First-principles data

formula, symmetry, case, functional, remark, volume [Å³ per atom], expt.
B₂CLaRh₂, "I4/mmm, #139", -, DFT-PBEsol, -, 12.7, -
Lu₆P₃Se₂Te, "C2/m, #12", -, DFT-PBEsol, -, 21.7, -
Al₂LiPt, "Fm3̄m, #225", -, DFT (LDA), -, 13.5, volume 13.44 Å³/atom (diffraction)
AgBiF₂S, "Cmcm, #63", -, DFT (LDA), doubtful: it relaxed to a cell whose proportions differ from the given one's by over 8%, 18.5, -
CaSnZn, "P6₃/mmc, #194", -, PET-OMAD-S (machine-learned potential), -, 23.8, CaSnZn (P63mc): volume 23.86 Å³/atom (diffraction)
wurtzite MgTe, "P6₃mc, #186", -0.75% (0001) biaxial strain, DFT-PBEsol, -, 33.1, unstrained MgTe (P63mc): volume 32.42 Å³/atom (diffraction)
AuC₂GaNb₄, "P6̄m2, #187", -, DFT-PBEsol, -, 14.4, -
BaCaO₈S₂, "R3̄, #148", -, DFT-PBEsol, -, 13.7, -